Simulation summary

With WC, we obtain for Ge substituting for Al in NbCo4Al [F-43m] (1 in 4) a D(E) averaged from about 0.4 eV below to about 0.4 eV above EF of 1.362 states/eV per atom, a spin polarisation near the Fermi level of -25.45 %, a total magnetic moment per cell of 7.517 Bohr magnetons and a largest local magnetic moment (spin contribution) of 0.526 Bohr magnetons. Calculations on In₃Pd₂ [P3̄m1, no. 164] with r2SCAN+D3(BJ) yield a D(E) averaged from about 0.4 eV below to about 0.4 eV above EF of 0.265 states/eV per atom. Calculations on the neutral S vacancy (site 3 of 6) in Nb₂Pt₃S₆Se₄ [P3m1, no. 156] (45-atom cell) with HSE06+D3(BJ) yield a D(E) averaged from about 0.4 eV below to about 0.4 eV above EF of 0.270 states/eV per atom. Calculations on Rh₄Si₂Y [P4₂/mnm, no. 136] with optPBE-vdW yield a D(E) averaged from about 0.4 eV below to about 0.4 eV above EF of 0.654 states/eV per atom. With GGA-PBEsol, we obtain for a P-for-B substitution (6-fold site) in orthorhombic iron tetraboride (6.25% P) a D(E) averaged from about 0.4 eV below to about 0.4 eV above EF of 0.432 states/eV per atom. Calculations on Nb substituting for V in Ti3VN4 [Cmmm] (1 in 4) with HSE yield a D(E) averaged from about 0.4 eV below to about 0.4 eV above EF of 0.329 states/eV per atom. With DFT-LDA, we obtain for Ca2MgZnN [P4/mmm] a D(E) averaged from about 0.4 eV below to about 0.4 eV above EF of 0.582 states/eV per atom. With r²SCAN, we obtain for a Cd-for-In substitution in Au₄In₂Pd [Cmmm, no. 65] (1 in 8) a D(E) averaged from about 0.4 eV below to about 0.4 eV above EF of 0.345 states/eV per atom. Calculations on C substituting for O (site 3 of 3) in Ru2O5 [C2/c] (1 in 20) with HSE12 yield a D(E) averaged from about 0.4 eV below to about 0.4 eV above EF of 0.163 states/eV per atom. With AM05, we obtain for a Li-for-Ga substitution in CuGaY₂ [P4/mmm, no. 123] (1 in 8) a D(E) averaged from about 0.4 eV below to about 0.4 eV above EF of 0.786 states/eV per atom. With GGA-PBEsol, we obtain for Sn substituting for Ga in Sc2Ir3Ga [P-3m1] (1 in 6) a D(E) averaged from about 0.4 eV below to about 0.4 eV above EF of 0.408 states/eV per atom. Calculations on BCo₆Si₂ [P6̄2m, no. 189] with r²SCAN yield a D(E) averaged from about 0.4 eV below to about 0.4 eV above EF of 0.745 states/eV per atom, a spin polarisation near the Fermi level of -64.04 % and a largest local magnetic moment (spin contribution) of 1.308 Bohr magnetons. With HSE12s, we obtain for the neutral La vacancy in LaY₄ [R3̄m, no. 166] (35-atom cell) a D(E) averaged from about 0.4 eV below to about 0.4 eV above EF of 1.443 states/eV per atom. Experimentally, Fe2B (I4/mcm) has an ordered moment of 1.9 μB (tetragonal CuAl2-type, for Fe). With EV93, we obtain for tetragonal iron hemiboride [I4/mcm, no. 140] a D(E) averaged from about 0.4 eV below to about 0.4 eV above EF of 0.651 states/eV per atom, a spin polarisation near the Fermi level of -27.11 % and a largest local magnetic moment (spin contribution) of 2.163 Bohr magnetons. Calculations on a Bi-for-As substitution in AsCu₃SSe₃ [Cm, no. 8] (1 in 4) with r2SCAN+SOC yield a D(E) averaged from about 0.4 eV below to about 0.4 eV above EF of 0.399 states/eV per atom. Calculations on a neutral Au antisite on the Cd site in AuCdCs₂O [P1̄, no. 2] (30-atom cell) with GGA-PBEsol yield a D(E) averaged from about 0.4 eV below to about 0.4 eV above EF of 0.157 states/eV per atom.